Computed values

Within AM05, Ag2TaNbO6 (R-3) (1 + 1 superlattice) (remark: doubtful: it includes the strain energy of another functional's geometry) is found to have a formation energy of -1.9 eV per atom. Within DFT-HSE06, a 2D sheet of BP (180°-twisted bilayer, B-on-B stacking) is found to have a calculated direct gap Eg,dir of 0.871 eV. Within DFT-PBEsol, SSe2TeZn4 (Pm) ((1+1) SL) is found to have a mean atomic volume of 23 Å3/atom. When BaTiO3 (Amm2) is measured, a = 3.99, b = 5.669, c = 5.682 Å (diffraction, on the paper's own axes). When BaTiO3 (phase not stated) is measured, the density is 6.017 g/cm³ (annealed commercial powder, X-ray diffraction). BaTiO3 (Amm2) was studied in DFT-PBEsol, where its a-axis length equals 3.964 angstrom, its unit-cell edge length b equals 5.670 angstrom, its lattice constant c equals 5.688 angstrom, its ρ_calc equals 6.058 g cm⁻³, its average distance from each atom to its closest neighbor equals 2.076 angstrom and its mean interatomic distance between barium and its 12 nearest neighbouring atoms equals 2.829 angstrom. Within DFT-PBE, Br3Cl3Cs2W (R3m) ((1+1) SL) is found to have a formation energy of -1.3 eV per atom. Experiment gives Bi2O2Te (I4/mmm) a = 3.98, c = 12.7 Å (tetragonal layered). Bi2O2Te (I4/mmm) was studied in DFT-PBE, where its a-axis length equals 4.020 angstrom, its lattice constant c equals 12.89 angstrom, its ρ_calc equals 9.203 g cm⁻³, its average distance from each atom to its closest neighbor equals 2.584 angstrom and its mean interatomic distance between tellurium and its 22 nearest neighbouring atoms equals 3.778 angstrom. A sheet of In2TeSe (two layers, parallel, Se over a hollow) was studied in PBE+D3(BJ), where its a-axis length equals 4.163 angstrom, its average distance from each atom to its closest neighbor equals 2.747 angstrom, its thickness d from the bottommost to the topmost atom equals 13.99 angstrom and its centre-to-centre interlayer spacing equals 8.518 angstrom. ZrWC (P3m1) was studied in PET-MAD-S 1.6 (machine-learned potential), where its formation energy equals -0.4 eV per atom. As measured, S2W (single layer, P63/mmc) has a hole mass of 0.39 m_e (monolayer, film, 300 K, parabolic fit of ARPES bands). Within PBE+D3(BJ), S2W (P63/mmc) is found to have a direction-averaged hole mass mh (harmonic mean) of 0.632 m_e. A 2D sheet of BSb (2L, θ = 180°, Sb-over-hollow registry) was studied in rev-vdW-DF2 (remark: doubtful), where its interlayer binding energy of the bilayer equals 1.239 J/m^2. Within DFT-PBEsol, NiV2 (Fm-3m) is found to have a density of states within about 0.4 eV of the Fermi energy of 1.717 states/eV per atom. Within MS2, a 2D sheet of InS (180°-twisted bilayer, S-on-S stacking) is found to have an ionization energy of 6.4 eV. Within PET-MAD-S 1.6 (machine-learned potential), Br3Cd2Cl3Cs2 (R-3m) ((1+1) SL) is found to have a modulus of rigidity (Hill average) of 15.45 GPa, a VRH-averaged elastic modulus E of 39.61 GPa, a Poisson's ratio (Voigt–Reuss–Hill average) of 0.282, a longitudinal acoustic velocity (polycrystalline average) of 3.390 km/s, a transverse wave speed cT in a polycrystalline solid of 1.869 km/s and a Debye temperature ΘD from the average sound velocity of 196.5 K. Within DFT-PBEsol, AlAs2GaIn2Sb2 (Pmm2) ((2+2) SL) is found to have a mean atomic volume of 28 Å3/atom. AlAs2Ga (P3m1) ((2+2) SL) was studied in GFN1-xTB (tight binding), where its mean atomic volume equals 23 Å3/atom. Within DFT-PBEsol, BaHf2O6Sr (Fm-3m) is found to have a calculated bandgap energy of 3.6 eV.